DFT results

According to PET-OMat-S (machine-learned potential), Na2CuAsS4 (space group I-42m) (remark: without LO-TO splitting) has a maximum zone-center phonon frequency (no LO-TO splitting) of 366 cm-1.

At the r2SCAN+D3(BJ) level, PtSnS3Se (space group Cm) shows a shortest bond length from Sn to its first coordination sphere of 2.556 Å and a longest Sn bond length in the first coordination shell of 2.663 Å.

At the DFT-PBEsol level, half-Heusler CuMgSb shows a volume of 19.5 Å³/atom. In the lab, it shows a volume of 19.55 Å³/atom (diffraction).

At the DFT-r2SCAN level, Pb3SnSSe2Te (space group Pmm2) shows an average bond length from Sn to its 6 closest atoms of 3.080 Å.

At the HISS level, VLi3Te4 (space group P-43m) shows a conduction-band effective mass of 2.18 m0.

According to DFT-r2SCAN, Mg2Hg5S7 (space group R3m) has a heat of formation of -0.63 eV/atom.

According to DD-r2SCANH, CdMg2Te2Se (space group Cmc21) has a calculated band gap E_g of 3.35 eV.

At the PET-OMat-S (machine-learned potential) level, HfAg3KSe4 (space group P-43m) (remark: without LO-TO splitting) shows a maximum zone-center phonon frequency (no LO-TO splitting) of 243 cm-1.

According to DFT-r2SCAN, PdBaSe2O6 (space group C2/c) has a heat of formation of -1.39 eV/atom.

At the DFT-r2SCAN level, VFeF6 (space group Fm-3m) (remark: not the ground state; doubtful: the cells may be in different spin or electronic states, so their differences needn't come from the stated change) shows a magnetic moment per atom of 0.84 Bohr magnetons per atom.

According to DD-r2SCANH, YCsTe2 (space group P63/mmc) has a calculated band gap E_g of 2.46 eV.

According to DFT-HSE06, tantalum diantimonide (space group P4/nmm) (remark: doubtful: it includes the strain energy of another functional's geometry) has a heat of formation of 0.13 eV/atom.

According to rev-vdW-DF2, InGa3AlP5 (space group R3m) has a calculated band gap E_g of 1.01 eV.

At the DFT-HSE06 level, Ta2Ru3Al (space group P4/mmm) shows a calculated band gap E_g of 0.00 eV.

At the BEEF-vdW level, PdIr2Zr (space group P4/mmm) shows a heat of formation of -0.67 eV/atom.

At the DFT-PBEsol level, MgBa4Te5 (space group R-3m) shows a conduction-band effective mass of 0.36 m0.

According to DFT-r2SCAN, ordered Sr2Se0.5S2.5 (space group Cm) has a harmonic average of the effective mass of holes over crystal directions of 0.609 m0.

At the r2SCAN+rVV10 level, In2CdGeN4 (space group I-42m) shows a calculated smallest direct gap of 0.452 eV.

According to DFT-PBEsol, Nb2SrCa3O9 (space group P-3m1) has a volume of 14.8 Å³/atom.

At the DFT-PBEsol level, NaBaBi (space group P4/nmm) shows a heat of formation of -0.77 eV/atom.

According to r2SCAN-L, Y3TiN4 (space group Cmmm) has a heat of formation of -1.80 eV/atom.

At the r2SCAN-L level, La2Ge2Se (space group R-3m) shows a calculated band gap E_g of 0.00 eV.

According to DFT-PBEsol, potassium ozonide (space group P21) (remark: doubtful: differences from other cells or methods may come from unequal k-meshes, smearings or other settings) has a lowest zone-center optical phonon frequency (negative if imaginary) of -33.06 cm-1.

According to DD-r2SCANH, GaNa4I2Cl3 (space group Cm) has a calculated band gap E_g of 5.44 eV.